DFT results

According to HSE06, Sc5Ag4Zn (P4/mmm) (-4.5% uniaxial strain along [110], other dimensions held) has a calculated Eg of 0.00 eV.
According to HSE06, Hf2 Nb1 Se3 Te3 (No. 156) (-2% biaxial strain in the (0001) plane) has a calculated Eg of 0.00 eV.
According to HSE06, L12 Pt₃In (No. 221) (+1.6% uniaxial strain along [110], other dimensions held) has a calculated Eg of 0.00 eV. Measurements on unstrained Pt3In (Cu3Au type, Pm-3m) find a band gap of 0 eV (a metal, no gap).
According to PBEsol, Ba₅Mg intermetallic (No. 12) has a calculated Eg of 0.00 eV.
According to r2SCAN+SOC, epsilon-Au₃In has a calculated Eg of 0.00 eV.
At the LDA level, Ge1 Si13 (No. 8) (at 1 GPa) shows a calculated Eg of 0.49 eV.
At the DD-r2SCANH level, Si (C2/m) (+3.6% biaxial strain in the (010) plane, other dimensions held) shows a calculated Eg of 1.18 eV. In experiments on unstrained Si (crystalline, Fd-3m), the band gap is 1.1 eV.
At the HSE06 level, LaYAsSb (R3m) shows a calculated Eg of 0.00 eV.
At the r2SCAN level, Cu1 In1 S1 Se1 (No. 5) (P1 order with 50% unlike pairs) shows a calculated Eg of 0.00 eV. In the lab, Cu1 In1 S1 Se1 (alloy, I-42d) shows a band gap of 1.2 eV.
At the WC level, HgZnSSe (R3m) (remark: doubtful: the gap is so narrow that the bands may be crossed or inverted) shows a calculated Eg of 0.14 eV.
At the HSE06 level, P2O2Se (I4/mmm) shows a calculated Eg of 0.00 eV.
According to PBEsol, TaNb₂Ni₂Al₇ intermetallic (No. 8) (+1% biaxial strain in the (100) plane) has a calculated Eg of 0.00 eV.
According to DD-r2SCANH, C₁₄H₈N₂ (No. 4) (at 1.5 GPa) (remark: doubtful: this method may have relaxed the cell to another structure than the given one) has a calculated Eg of 4.17 eV.
According to HSE06+D3, F6 Se2 Si1 Zn3 (No. 164) (on the lattice of Zn3SiS2F6) has a calculated Eg of 4.24 eV.
At the HSE06 level, magnesium tin cadmium selenide (Mg₂SnCdSe₄) (No. 12) shows a calculated Eg of 0.81 eV.
According to r2SCAN+SOC, NbMoAl₆ intermetallic (No. 123) (-1.5% uniaxial strain along [001]) has a calculated Eg of 0.00 eV.
According to r2SCANh, CH₄ (No. 217) (at 1 GPa) has a calculated Eg of 9.49 eV.
At the PBEsol+DMFT level, C2 In1 O1 Ti4 (No. 187) shows a calculated Eg of 0.00 eV.
At the TM level, TaMoFe₄ intermetallic (No. 164) (remark: doubtful) shows a calculated Eg of 0.00 eV.
At the HSE06 level, LaBi intermetallic (No. 123) (on the lattice of LaSb) shows a calculated Eg of 0.00 eV. Experiment gives unstrained LaBi (NaCl type, Fm-3m) a band gap of 0 eV (a metal, no gap).
According to HSE06, Fe8 Ge3 Si1 Zr2 (No. 38) (spins alternating (100) planes) has a calculated Eg of 0.00 eV.
According to HSE06, MoB (I41/amd) (+3% uniaxial strain along [001], other dimensions held) has a calculated Eg of 0.00 eV. As measured, unstrained MoB (α, I41/amd) has a band gap of 0 eV (metallic, no gap).
At the HSE06 level, Au2CuAlTe4 (Aem2) (at 0.5 GPa) shows a calculated Eg of 0.00 eV.
According to HSE06, Sr5Cd (P4/mmm) has a calculated Eg of 0.00 eV.
According to LDA, manganese platinum nitride (Mn₃PtN) (No. 115) has a calculated Eg of 0.00 eV.
According to HSE06, Ba1 C2 Ni1 O6 (No. 166) (remark: not the ground state) has a calculated Eg of 4.66 eV.
According to vdW-DF2, niobium iron silicide (NbFe₂Si) (No. 225) has a calculated Eg of 0.00 eV.
According to HSE06, Ca4BiS2Cl (I4/mmm) has a calculated Eg of 1.95 eV.
According to rSCAN, silver lithium iridium hydride (AgLi₂IrH₆) (No. 164) has a calculated Eg of 2.41 eV.
According to PBEsol+DMFT, C₄H₁₂Br₄CuN₂ (No. 15) has a calculated Eg of 0.00 eV.
According to HSE06, Cs4Ag2PAs (Amm2) (+1.6% biaxial strain in the (100) plane) has a calculated Eg of 1.67 eV.
At the AM05 level, Br1 Cl4 In1 K4 (No. 8) (-2.4% biaxial strain in the (001) plane) shows a calculated Eg of 3.24 eV.